First-principles data

[r2SCAN meta-GGA] YIr2B2 (Fddd): density = 11.29 g/cm³, cohesive energy = 6.99 eV/atom, states at Fermi level = 0.42 per eV per atom
[r2SCAN meta-GGA] RbNaMoO₄ (P2₁, no. 4): calculated band gap = 5.0 eV
[r2SCAN meta-GGA] Ni₂Ga₃Bi (R3̄m, no. 166): density = 8.37 g/cm³, energy above competing phases = 62 meV/atom, cohesive energy = 3.64 eV/atom, states at Fermi level = 0.31 per eV per atom
[derived from a Pourbaix diagram (r²SCAN+rVV10, with tabulated energies of ions and oxides)] Ca2Mn3O8 (R-3m): largest driving force per Mn atom to decompose in water at pH 14 from 0.6 to 1.5 V = 0.69 eV
[r2SCAN meta-GGA] PaSbAs (P4/nmm, no. 129): density = 9.52 g/cm³, cohesive energy = 4.70 eV/atom, states at Fermi level = 0.635 per eV per atom
[r²SCAN+rVV10] Ba₂Sn (P4₂/mnm, no. 136): energy of formation = -0.5 eV/atom
[DFT (PBE)] TiTa₂Os₄IrB₂ (P4/mbm, no. 127): density = 17.14 g/cm³, energy above competing phases = 28 meV/atom, cohesive energy = 8.02 eV/atom, states at Fermi level = 0.23 per eV per atom
[r2SCAN meta-GGA] CsNpO4 (P4/mmm): volume = 19 Å³/atom
[DFT (PBE)] CsNbCl₆ (R3̄, no. 148): density = 2.54 g/cm³, energy above competing phases = 10 meV/atom, cohesive energy = 3.59 eV/atom
[r²SCAN0] Mg₂BeF₆ (P312, no. 149): calculated least direct gap = 11.55 eV, density = 3.39 g/cm³, energy above competing phases = 129 meV/atom
[r2SCAN meta-GGA] Ti₂Bi (I4/mmm, no. 139), treated as non-magnetic: bulk modulus = 86 GPa
[r²SCAN+U] Sr₂CuUO₆ (P4/mmm, no. 123): largest atomic moment = 0.52 μB, magnetisation = 0.00 T, lead of parallel spins over the best other order = -96 meV per magnetic atom
[HSE06 hybrid DFT] Na2BaAs2 (I4/mmm): calculated least direct gap = 0.44 eV, density = 4.09 g/cm³, energy above competing phases = 16 meV/atom
[r2SCAN meta-GGA] HoCu4In (F-43m): energy of formation = -0.3 eV/atom
[r²SCAN+U+rVV10] LiV₂O₅ (Cmc2₁, no. 36) (remark: the magnetic order is undecided): largest atomic moment = 0.62 μB, magnetisation = 0.12 T
[r2SCAN meta-GGA] CuBeInS₃ (Cc, no. 9): net moment = 0.0 μB/atom
[r2SCAN meta-GGA] HfNi₄Ga₃ (Im3̄m, no. 229): volume = 13 Å³/atom
[r²SCAN+U] K₃TiCl₂F₄ (Pmna, no. 53): volume = 20 Å³/atom
[r²SCAN+rVV10] Ta2MoSe6 (Cm): volume = 22 Å³/atom
[r²SCAN+U] CoMn(TeO₃)₂ (Pmc2₁, no. 26): calculated least direct gap = 2.88 eV
[HSE06 hybrid DFT] Li₂ZrBr₄Cl₂ (C2/c, no. 15): calculated least direct gap = 4.14 eV
[DD-r²SCANH with spin-orbit coupling] Na₂PbI₄ (I4/mmm, no. 139): calculated band gap = 2.1 eV
[r2SCAN meta-GGA] Sc3CdN (Pm-3m): net moment = 0.0 μB/atom
[r2SCAN meta-GGA] Cs3NiO4 (P21/m): net moment = 0.0 μB/atom
[r2SCAN meta-GGA] TiRuOsGe (P4/nmm): energy of formation = -0.6 eV/atom
[PET-OMat, quasi-harmonic to first order, on a structure that the potential relaxed and DFT didn't] Cu₄VSCl₆ (F4̄3m, no. 216): thermal expansion along c at 300 K by a learned potential = 9.8 10⁻⁶/K
[r2SCAN meta-GGA] NbFeSi (Pnma), no spin: density = 7.35 g/cm³, cohesive energy = 5.74 eV/atom, states at Fermi level = 0.76 per eV per atom
[r2SCAN meta-GGA] MgCo4P (R3m): net moment = 0.9 μB/atom
[G₀W₀@r²SCAN] calcite-type AlBO₃: calculated excess of the least direct gap over the band gap by G0W0, before the exciton = 0.13 eV
[r²SCAN+U] MnV2O6 (C2): calculated band gap = 2.1 eV; vs experiment: MnV2O6 (C2/m): band gap 1.31 eV (powder, diffuse reflectance)
[r2SCAN meta-GGA] MgB₄ (Pnma, no. 62): density = 2.52 g/cm³, cohesive energy = 5.47 eV/atom; vs experiment: density 2.495 g/cm³ (pycnometry)
[DD-r²SCANH with spin-orbit coupling] gamma-InSe (R3m, no. 160): excess of the least direct gap over the band gap by DD-r2SCANH = 0.00 eV